{"formula": "SnCaP2Se6", "sg": "Pc", "xc": "DFT (r2SCAN)", "remark": "without LO-TO splitting", "highest optical phonon frequency at Γ [cm-1]": 480}
{"formula": "SnZrCs2Te4", "sg": "P2/c", "xc": "r2SCAN+rVV10", "remark": "without LO-TO splitting", "highest optical phonon frequency at Γ [cm-1]": 172}
{"formula": "GaNaCs2Sb2", "sg": "Ibam", "xc": "r2SCAN+rVV10", "remark": "without LO-TO splitting", "highest optical phonon frequency at Γ [cm-1]": 191}
{"formula": "NdSBr", "sg": "P2_1/c", "xc": "r2SCAN+D4", "remark": "without LO-TO splitting", "highest optical phonon frequency at Γ [cm-1]": 323}
{"formula": "KSbP2Se6", "sg": "P2_1", "xc": "r2SCAN+rVV10", "remark": "without LO-TO splitting", "highest optical phonon frequency at Γ [cm-1]": 517}
{"formula": "CaBa2I3Cl3", "sg": "P31m", "xc": "r2SCAN+rVV10", "remark": "without LO-TO splitting", "highest optical phonon frequency at Γ [cm-1]": 226}
{"formula": "NaCoBeH6", "sg": "P3m1", "xc": "DFT (r2SCAN)", "remark": "without LO-TO splitting", "highest optical phonon frequency at Γ [cm-1]": 1951}
{"formula": "NbAsO4", "sg": "C2/c", "xc": "DFT (r2SCAN)", "remark": "without LO-TO splitting", "highest optical phonon frequency at Γ [cm-1]": 927}
{"formula": "CuDy3GeS7", "sg": "P6_3", "xc": "DFT (r2SCAN)", "remark": "without LO-TO splitting", "highest optical phonon frequency at Γ [cm-1]": 428}
{"formula": "Ca3GeBr2", "sg": "Immm", "xc": "r2SCAN+rVV10", "remark": "without LO-TO splitting", "highest optical phonon frequency at Γ [cm-1]": 205}
{"formula": "Ag2LuLaTe4", "sg": "Cmm2", "xc": "r2SCAN+rVV10", "remark": "without LO-TO splitting", "highest optical phonon frequency at Γ [cm-1]": 152}
{"formula": "HfSe2Cl2", "sg": "C2/m", "xc": "r2SCAN+rVV10", "remark": "without LO-TO splitting", "highest optical phonon frequency at Γ [cm-1]": 314}
{"formula": "NaLi2Zn3P3", "sg": "Imm2", "xc": "r2SCAN+rVV10", "remark": "without LO-TO splitting", "highest optical phonon frequency at Γ [cm-1]": 391}
{"formula": "PtK2As2", "sg": "Cmcm", "xc": "DFT (r2SCAN)", "remark": "without LO-TO splitting", "highest optical phonon frequency at Γ [cm-1]": 290}
{"formula": "Bi2MoO6", "sg": "Fmm2", "xc": "hybrid DFT (HSE06)", "remark": "without LO-TO splitting", "highest optical phonon frequency at Γ [cm-1]": 873, "experiment": "Bi2MoO6 (gamma, Pca21): highest zone-centre phonon 853 cm⁻¹ (powder, Raman)"}
{"formula": "NaSi2P3", "sg": "Cmc2_1", "xc": "r2SCAN+rVV10", "remark": "without LO-TO splitting", "highest optical phonon frequency at Γ [cm-1]": 507}